Calculations on In incorporated on the Si sublattice (In(Si)) (site 4 of 4) in Ir₂PtPdSi₄ in Pm (12.5% In-doped) with PBEsol yield an a-axis lattice constant of 5.507 angstrom, a b-axis lattice constant of 3.500 angstrom, a lattice parameter c of 6.188 angstrom, a ⟨dNN⟩ (dopant site, 8-fold coordination) of 2.722 angstrom and a volumetric strain based on volume per atom of 3.567 %.
With LDA (VWN), we obtain for rocksalt tin(II) telluride (001) (film 15.7 angstroms in thickness) (remark: doubtful: it includes the strain energy of another functional's geometry) a specific surface energy of 0.3 J/m2.
With PBE+D3(BJ), we obtain for a neutral vacant Se site (Va(Se)) in Hf₂ZrS₄Se₂ in C2/m (27-atom supercell, elemental reference states) a defect formation enthalpy ΔHf of 3.2 eV.
In experiments on GaAs (F-43m), the volume is 22.59 Å³/atom (diffraction). With PBEsol, we obtain for wurtzite GaAs in P63mc an atomic volume of 23 Å³ per atom.
With MACE-MPA-0 (machine-learned potential), we obtain for Mo₃NiB₃ in Cmcm an atomic volume of 10 Å³ per atom.
With LDA, we obtain for IrMn (110) in P4/mmm (film 9.2 angstroms in thickness) (remark: doubtful) an E_vac − EF of 5.3 eV.
Calculations on Au substituting for Rh in Zr2Rh in I4/mcm (1 in 8) with AM05 (remark: doubtful: it includes the strain energy of another functional's geometry) yield a substitution energy of 0.4 eV.
Calculations on the (110) surface of cubic K2SiF6 in Fm-3m (8.8 Å film) with r²SCAN (remark: doubtful: it includes the strain energy of another functional's geometry) yield a specific surface energy of 0.2 J/m2.
Calculations on a neutral vacant N site (Va(N)) (next to 2 Cr and 4 Ti) in TiCrN₂ in P4/mmm (32-atom supercell, elemental reference states) with PBE yield a defect formation enthalpy ΔHf of 2.0 eV.
As measured, Bi2TeSe2 (R-3m) has a volume of 29.43 Å³/atom (diffraction). Calculations on Bi₂TeSe₂ in C2/m with PET-MAD-S 1.6+D3(BJ) (machine-learned potential) yield an atomic volume of 31 Å³ per atom.
Calculations on the (010) facet of karrooite (magnesium dititanate) in Cmcm (film 9.8 angstroms in thickness) with TPSS yield an E_vac − E_CBM of 5.1 eV.
With PET-MAD-S 1.6 (machine-learned potential), we obtain for a nanosheet of Sn₂GeTe₅Se a ΔE_mix vs. isostructural 2D Sn₂GeSe₆ and 2D Sn₂GeTe₆ of 17.80 meV per atom.
Calculations on cadmium sulphide (101̄0) in P6₃mc (film 7.3 angstroms in thickness) with PET-MAD-S 1.6 (machine-learned potential) yield a specific surface energy of 0.5 J/m2.
Calculations on the (100) surface of FeAlF5 in Immm (9.0 Å film) with RPBE yield an ionization potential of 3.8 eV.
With MACE-MPA-0 (machine-learned potential), we obtain for ordered Hg₀.₂₅Mg₀.₆₂₅Zn₀.₁₂₅S₀.₅Se₀.₅ in Imm2 a GH of 16.98 GPa, a Hill-averaged Young's modulus of 45.61 GPa, a highest Γ-point phonon frequency of the simulation cell of 310.7 cm-1 and an excess enthalpy over a mechanical mixture of Amm2 HgZn₃S₂Se₂ and Amm2 HgMg₃S₂Se₂ of 7.263 meV per atom.
With PBEsol, we obtain for TiMoSi₄ (110) in F222 (film 4.1 angstroms in thickness) (remark: doubtful: it includes the strain energy of another functional's geometry) a specific surface energy of 2.5 J/m2.
With MEAM (force field), we obtain for CoCu in P6̄m2 an incompressibility of 197 GPa.
With PBEsol, we obtain for a (0001) thin film of cobalt (thickness ≈ 10 Å, Al substituted for the outermost Co) a DOS within ~0.2 eV of EF of 0.884 states/eV per atom, a spin polarization near EF of -47.70 % and a max. atomic spin moment ms of 1.691 μ_B.
Calculations on a neutral vacant Ta site (Va(Ta)) in ZrTaC₂ in R3̄m (28-atom supercell, elemental reference states) with SevenNet-0 (machine-learned potential) yield a defect formation enthalpy ΔHf of 5.3 eV.
With PBEsol, we obtain for Bi₁₅Sb in R3m (remark: doubtful) a DOS within ~0.4 eV of EF of 0.223 states/eV per atom.
Calculations on MgAg2 in Cmcm with PBEsol yield an E_f of -0.2 eV atom⁻¹.
With PBE+D3(BJ), we obtain for 2H-aluminum phosphide (101̄0) (film 13.4 angstroms in thickness) an E_vac − E_CBM of 3.8 eV.
In experiments on bulk CuCl (F-43m), the band gap is 3.39 eV (2 K). With HSE06, we obtain for a nanosheet of copper(I) chloride in P4₂/ncm (4 ML) a calculated minimum vertical band gap of 3.755 eV.
With PBE, we obtain for L12 Fe₃Ga (111) (film 8.3 angstroms in thickness) (remark: doubtful: it includes the strain energy of another functional's geometry) a specific surface energy of 1.8 J/m2.